La₂CdB₁₀O₁₉ (C2) by HSE → theoretical Eg 6.66 eV
barium tellurite (P2₁/m) by GW (G0W0@r2SCAN) → theoretical Eg 4.87 eV [expt.: optical gap 3.8 eV (from a Tauc plot for direct transitions, at an unstated temperature, by diffuse reflectance, on a powder)]
TlUCl₄ (C2/c) by HSE → theoretical Eg 0.84 eV
Zr5MoN6 (C2/m) by HSE → theoretical Eg 0.00 eV
Ba₃Np₂N₆ (I4/mmm) by HSE → theoretical Eg 0.87 eV
Yb(NH₂)₂ (I4₁/amd) by HSE → theoretical Eg 0.58 eV
Ra2NiF6 (I4/mmm) by r2SCAN+U → theoretical Eg 4.95 eV
BaAg₂SiSe₂S₂ (C2) by HSE → theoretical Eg 1.60 eV
K2AgGeBr5 (Cmc21) by HSE → theoretical Eg 2.95 eV
Ba₃In₂F₁₂ (P4/mbm) by GW (G0W0@r2SCAN) → theoretical Eg 8.90 eV
CdI2-type titanium(II) chloride (P3̄m1) by r2SCAN+U+rVV10 → theoretical Eg 2.08 eV
RuSb₂Te (Immm) by HSE → theoretical Eg 0.00 eV [expt.: RuSb2Te (skutterudite, Im-3): band gap 1.2 eV]
RbPbBiBr₆ (P3̄1c) by HSE → theoretical Eg 3.85 eV
Rb₂ZnSiTe₄ (I4̄2m) by HSE → theoretical Eg 1.77 eV
Ac₂AlRhO₆ (Fm3̄m) by HSE → theoretical Eg 3.11 eV
Ca₂Te₃O₈ (C2/c) by r²SCAN → theoretical Eg 4.12 eV